crystal & space group & case & experiment & functional & theoretical VBM–CBM gap [eV] \\
\hline
rucklidgeite (PbBi2Te4) & - & - & band gap 0.23 eV (an indirect gap, at 17 K, by angle-resolved photoemission, on a single crystal) & HSE06 & 0.79 \\
orthorhombic RbBaI3 & Pnma & - & - & r²SCAN & 4.62 \\
HPC-Bi2O3 & - & - & Bi2O3 (phase not stated): band gap 2.8 eV (300 K, direct) & HSE06 & 2.44 \\
cubic Ra2ScNbO6 & Fm-3m & - & - & HSE06 & 4.25 \\
orthorhombic CaEu3Pt4 & Pmm2 & - & - & GGA-PBE & 0.00 \\
Sc2ReO5 & I4/m & no spin & - & r²SCAN & 1.02 \\
tetragonal La2Hg2O2Te3 & I-4m2 & - & - & HSE06 & 1.33 \\
monoclinic Ga2S3 & Cc & - & band gap 3.2 eV & r²SCAN & 2.32 \\
hexagonal CaThF6 & P-6 & - & - & PBE0 & 10.10 \\
tetragonal PaBO4 & I41/a & - & - & r2SCAN+rVV10 & 2.58 \\
double perovskite Cs2NaInF6 & - & - & - & an optimally tuned hybrid with spin-orbit coupling & 10.48 \\
Cs2SnGeI6 & I4/m & - & Cs2SnGeI6 (alloy, R3m): band gap 1.5 eV (film, optical absorption) & HSE06 & 0.72 \\
tetragonal RbCaSb & P4/nmm & start: HSE06 & - & GW (G0W0 from HSE06) & 2.82 \\
orthorhombic KCuTiSe3 & Cmc21 & - & - & r²SCAN & 0.57 \\
tetragonal NaAuI2 & P-42m & - & - & HSE06 & 2.08 \\
monoclinic Zr7Zn2Te2 & C2/m & - & - & r²SCAN & 0.00 \\
vacancy-ordered double perovskite Cs2TeBr6 & Fm-3m & start: r²SCAN & optical gap 1.9 eV (powder, absorption edge) & GW (G0W0 from r2SCAN) & 3.35 \\
orthorhombic ordered Cs0.5Rb0.5O & C2221 & - & - & HSE06 & 3.41 \\
Ir2TeI4 & P-1 & - & - & r2SCAN+D3 & 1.16 \\
trigonal Na4NbS2F3 & P3m1 & - & - & HSE06+D3 & 1.76 \\
Cs3CoO3(O2) & Imma & - & - & r2SCAN+U & 0.91 \\
Cs2CoBr4 & Pnma & - & - & r2SCAN+U+rVV10 & 3.33 \\
tetragonal KBaRe2O6 & P4/mmm & spin polarization neglected & - & r²SCAN & 0.00 \\
rhombohedral CoF4 & R-3 & - & - & r2SCAN+U & 1.13 \\
orthorhombic TlCuSe & Cmcm & - & TlCuSe (P4/nmm): band gap 0.56 eV (polycrystal, doped, Arrhenius fit of Hall carrier density) & r2SCAN+rVV10 & 0.61 \\
tetragonal K2MgCl4 & I4/mmm & - & - & HSE06 & 6.38 \\
trigonal RaBaTi2S6 & P3m1 & - & - & HSE06 & 0.85 \\
Ag2Th2O5 & C2/m & - & - & HSE06 & 3.67 \\
orthorhombic OsP4 & C2221 & - & OsP4 (r, CdP4 type, P21/c): band gap 0.4 eV (powder, 300 to 500 K, thermal gap, twice the resistivity activation energy, resistivity vs temperature) & HSE06 & 1.39 \\
KAgPdF6 & P3m1 & - & - & HSE06 & 3.43 \\
K2IrF6 & P-3m1 & - & - & r²SCAN & 0.55 \\
orthorhombic Mn3SiC & Cmcm & - & - & r²SCAN & 0.00 \\